First-principles data

Zn7S5Te2 [R3m] was studied in Stillinger-Weber (force field), where its shear modulus (VRH average) equals 36.37 GPa, its VRH-averaged elastic modulus E equals 97.96 GPa, its stiffness matrix element C11 equals 190.8 GPa, its stiffness matrix element C12 equals 95.49 GPa, its stiffness matrix element C13 equals 70.27 GPa and its stiffness matrix element C33 equals 130.9 GPa.
Rb₂Sb₂SSe₃ [P1, no. 1] was studied in TASK, where its electron band mass equals 0.65 mₑ.
Within LAK, B2 RuAl [Pm-3m] is found to have a mean atomic volume of 13.6 Å³ per atom. When it is measured, the volume is 13.39 Å³/atom (diffraction).
Bi₂Te₂O₇ [C2/m, no. 12] was studied in DSH, where its calculated band gap equals 4.42 eV.